Computed values

## trigonal HgSiSe (P3m1), at 1 gigapascals
MS-PBEl results
cell volume per atom: 22 Å³/atom

## L10 NiFe (P4/mmm)
GAM results
remark: not the ground state
cell volume per atom: 12 Å³/atom
experiment: volume = 11.49 Å³/atom (diffraction)